Simulation summary

INOs2P2 in No. 7 was studied in DFT-LDA, where its average distance from the I site to its 4 nearest neighbors equals 2.569 Å.
Within PBE+D3(BJ), Cl2Ga2O5Sr3 in No. 139 is found to have an average electron effective mass of 0.32 m_e.
Within DFT (PBEsol), MoSi6VZr in No. 3 (biaxially strained by +1.6% in the (001) plane) is found to have an a of 4.774 Å, a length of lattice vector b of 6.602 Å, a c-axis length of 4.709 Å, a mass density of 5.238 g/cc, a mean NN distance of 2.550 Å and a shortest Mo–neighbor distance in the first coordination shell of 2.558 Å.
As measured, unstrained SeY (Fm-3m) has a volume of 23.19 Å³/atom (diffraction). Within DFT (PBEsol), rock-salt SeY in No. 225 (biaxially strained by +2.4% in the (001) plane) is found to have an atomic volume of 24.0 Å3/atom.
Within DFT (PBEsol), MgY4ScFe2 in R-3m is found to have a total magnetic moment per atom of 0.32 μ_B/atom.
Experimentally, BiBrSe (Pnma) has a = 8.214, b = 4.108, c = 10.477 Å (powder XRD, on the paper's own axes). Experimentally, unstrained BiBrSe (Pnma) has a density of 6.94 g/cm³ (298 K, X-ray). Within PBE+D3(BJ), BiBrSe in No. 62 (under uniaxial strain of +0.8% in the [100] direction) is found to have an a of 8.285 Å, a length of lattice vector b of 4.109 Å, a c-axis length of 10.30 Å, a mass density of 6.966 g/cc, a mean NN distance of 2.860 Å and a shortest Br–neighbor distance in the first coordination shell of 3.068 Å.
NbRe2 in No. 164 was studied in DFT (PBEsol), where its atomic volume equals 15.6 Å3/atom.
Within DFT (PBEsol), Na4O8SSe in No. 22 (under uniaxial strain of -2.4% in the [100] direction) is found to have an average electron effective mass of 0.66 m_e.